Crystal, Space group, System, Theory, Result, experimental value
titanium nitride (TiN), -, -3% biaxial strain in the (001) plane, DFT-PBE, volume 9.1 Å³ per atom, unstrained TiN (Fm-3m): volume 9.49 Å³/atom (diffraction)
Ag2Al3, P-3m1, -4.5% uniaxial strain along [0001], EAM (force field), volume 19.1 Å³ per atom, -
CdAs2SnS6, -, isolated sheet, optB88-vdW, formation energy -0.22 eV per atom, -
AlB3N4, P-6m2, -, rev-vdW-DF2, volume 10.7 Å³ per atom, -